Computed values

Sc8C2O (C2/m, monoclinic), neutral H_i, 33-site supercell, all Δμ = 0 relative to the elemental phases
functional: DFT-PBEsol
energy of formation: -1.02 eV

Na2Li2IrO4 (C2/m)
functional: DFT-r2SCAN
lattice constant a: 10.46 Å
cell parameter along the b axis: 3.195 Å
lattice parameter c: 7.608 Å

AgCu6 (Immm, orthorhombic), (010) surface, slab thickness = 3.5 Å
functional: DFT-PBEsol
γ_surf: 1.70 J/m^2

Sr2Pt4Ga3Sn (P-4m2)
functional: r²SCAN+SOC
average DOS within approximately ±0.4 eV of the Fermi level: 0.473 states/eV per atom

ordered ZnSe0.5Te0.5 (P3m1, trigonal), In_Zn (next to 1 Se and 3 Te), on 1 of 18 sublattice sites
functional: DFT-HSE06
remark: doubtful: it includes the strain energy of another functional's geometry
ΔE_sub: 1.78 eV

Sc3MgO (Pm-3m, cubic)
functional: MS0
volume per atom: 18.2 Å^3/atom

ordered Ta0.2Nb0.8Mo (P4/mmm, tetragonal), neutral Ta_Mo (site 3 of 3), supercell size: 40 atoms
functional: DFT-r2SCAN
average DOS within approximately ±0.4 eV of the Fermi level: 0.737 states/eV per atom

CsPbCO3F (P-6m2, hexagonal)
functional: DFT-HSE06
calculated maximum gap around the Fermi energy: 4.725 eV
calculated energy gap between occupied and unoccupied states: 4.725 eV
lab value: band gap 4.15 eV

LiSr4B3N6 (Im-3m, cubic)
functional: DFT-PBEsol
volume per atom: 14.4 Å^3/atom
lab value: volume 14.80 Å³/atom (diffraction)

ScAgZn4 (P6_3mc, hexagonal)
functional: DFT (LDA)
remark: doubtful: it includes the strain energy of another functional's geometry
mixing enthalpy with respect to P63/mmc ScZn2 and P63/mmc AgZn2: -19.78 meV/atom

Ti2CO (I41/amd), (110) surface, 9.0 Å film
functional: vdW-DF2
average DOS within approximately ±0.2 eV of the Fermi level: 0.429 states/eV per atom

molybdenite (MoS2) (P6_3/mmc, hexagonal), Co_Mo, on 1 of 8 sublattice sites
functional: MGGAC
net spin magnetization integrated over the cell: 3 μB
maximum local spin moment: 1.956 μB

BaSr2Cu (R3m, rhombohedral), Ca_Sr (site 2 of 2), on 1 of 14 sublattice sites
functional: DFT-r2SCAN
ΔE_sub: 0.04 eV

Sr3Cr2O8 (C2, monoclinic)
functional: SOGGA
average DOS within approximately ±0.4 eV of the Fermi level: 0.381 states/eV per atom
spin polarization ratio near the Fermi energy: 97.77 %
maximum local spin moment: 0.884 μB

LiLa2RuO6 (P2_1/c, monoclinic), neutral La_Ru, supercell size: 40 atoms
functional: DFT-r2SCAN
remark: not the ground state
mean outward displacement of first-shell atoms from the defect site: 0.308 Å
largest host-atom relaxation distance: 0.390 Å

Pd3Cu (P63/mmc), (0001) surface, 11.1 Å film
functional: PET-MAD-S 1.6 (machine-learned potential)
γ_surf: 1.56 J/m^2